Computed values

Ca2TiMnO6 in P4/mmm by SevenNet-l3i5 (machine-learned potential) (remark: not the ground state) → shear modulus (Hill average) 89.40 GPa, Young's modulus (Hill average) 224.8 GPa, elastic constant C11 277.4 GPa, elastic constant C12 81.93 GPa, elastic constant C13 94.66 GPa, elastic constant C33 291.0 GPa
Li3Bi in P63/mmc by DFT-PBE → shear modulus (Hill average) 20.92 GPa, Young's modulus (Hill average) 49.29 GPa, elastic constant C11 64.73 GPa, elastic constant C12 14.27 GPa, elastic constant C13 1.78 GPa
AlN in Fm-3m by DFT-r2SCAN → shear modulus (Hill average) 243.4 GPa, Young's modulus (Hill average) 565.4 GPa, elastic constant C11 476.4 GPa, elastic constant C12 179.4 GPa, elastic constant C44 339.0 GPa; vs observed: AlN (P63mc): shear modulus 130 GPa (polycrystal, ultrasonic); AlN (hexagonal, P63mc): Young's modulus 330 GPa
NaLuBiI in P4/mmm by MACE-MPA-0 (machine-learned potential) → shear modulus (Hill average) 18.78 GPa, Young's modulus (Hill average) 47.80 GPa, elastic constant C11 66.76 GPa, elastic constant C12 39.35 GPa, elastic constant C13 12.09 GPa, elastic constant C33 60.79 GPa
beta-Sn3N4 by PET-OMat-S (machine-learned potential) → shear modulus (Hill average) 29.34 GPa, Young's modulus (Hill average) 80.80 GPa, elastic constant C11 147.2 GPa, elastic constant C12 100.2 GPa, elastic constant C13 64.48 GPa, elastic constant C33 240.4 GPa; vs observed: Sn3N4 (γ, spinel, Fd-3m): shear modulus 64 GPa (nanoindentation)
WCo3PtPd3 in P-4m2 by EAM (force field) → shear modulus (Hill average) 47.89 GPa, Young's modulus (Hill average) 134.1 GPa, elastic constant C11 238.8 GPa, elastic constant C12 219.9 GPa, elastic constant C13 208.0 GPa, elastic constant C33 270.8 GPa
AlScSi2O7 in C2 by SevenNet-0 (machine-learned potential) → shear modulus (Hill average) 75.03 GPa, Young's modulus (Hill average) 195.1 GPa
In5ScN6 in P31m by PET-MAD-S 1.6 (machine-learned potential) → shear modulus (Hill average) 52.81 GPa, Young's modulus (Hill average) 140.2 GPa, elastic constant C11 214.9 GPa, elastic constant C12 107.5 GPa, elastic constant C13 93.76 GPa, elastic constant C33 201.7 GPa
Ge7C in P-43m by GFN1-xTB (tight binding) → shear modulus (Hill average) 36.43 GPa, Young's modulus (Hill average) 95.48 GPa, elastic constant C11 125.3 GPa, elastic constant C12 63.19 GPa, elastic constant C44 40.51 GPa
ZrWB4 in P-6m2 by PET-OMat-S (machine-learned potential) → shear modulus (Hill average) 192.0 GPa, Young's modulus (Hill average) 459.7 GPa, elastic constant C11 485.8 GPa, elastic constant C12 100.5 GPa, elastic constant C13 134.8 GPa, elastic constant C33 578.6 GPa
FeSi-type RuSi in P213 by DFT-PBEsol → shear modulus (Hill average) 110.4 GPa, Young's modulus (Hill average) 285.8 GPa, elastic constant C11 330.4 GPa, elastic constant C12 181.6 GPa, elastic constant C44 143.9 GPa
ZrVN2 in P4/mmm, on the lattice of ZrTiN2 by MACE-MPA-0 (machine-learned potential) → shear modulus (Hill average) 93.61 GPa, Young's modulus (Hill average) 241.2 GPa, elastic constant C11 326.0 GPa, elastic constant C12 122.5 GPa, elastic constant C13 117.8 GPa, elastic constant C33 339.6 GPa
PNbO4 in Cmmm by PET-OMat-S (machine-learned potential) → shear modulus (Hill average) 132.2 GPa, Young's modulus (Hill average) 336.3 GPa, Poisson's ratio (Hill average) 0.272, longitudinal speed of sound in a polycrystal 8.972 km/s, transverse speed of sound in a polycrystal 5.019 km/s, elastic Debye temperature 774.4 K
GeSi5 in P3m1 by PET-MAD-S 1.6 (machine-learned potential) → shear modulus (Hill average) 53.50 GPa, Young's modulus (Hill average) 132.5 GPa, elastic constant C11 163.7 GPa, elastic constant C12 50.02 GPa, elastic constant C13 40.01 GPa, elastic constant C33 172.7 GPa
wurtzite InN in P63mc by DFT (LDA) (remark: doubtful) → shear modulus (Hill average) 55.85 GPa, Young's modulus (Hill average) 148.4 GPa, elastic constant C11 225.9 GPa, elastic constant C12 114.7 GPa, elastic constant C13 94.83 GPa, elastic constant C33 239.2 GPa; vs observed: C12 104 GPa (298 K); InN (P63mc): C11 225 GPa (film, grazing-incidence inelastic x-ray scattering), C13 108 GPa (film, grazing-incidence inelastic x-ray scattering), C33 265 GPa (film, grazing-incidence inelastic x-ray scattering)
wurtzite InP by DFT (LDA) → shear modulus (Hill average) 33.17 GPa, Young's modulus (Hill average) 85.86 GPa, energy relative to the zinc blende structure 5.73 meV/atom; vs observed: InP (F-43m): shear modulus 34.3 GPa (isotropic average of measured elastic constants), Young's modulus 95 GPa (polycrystal)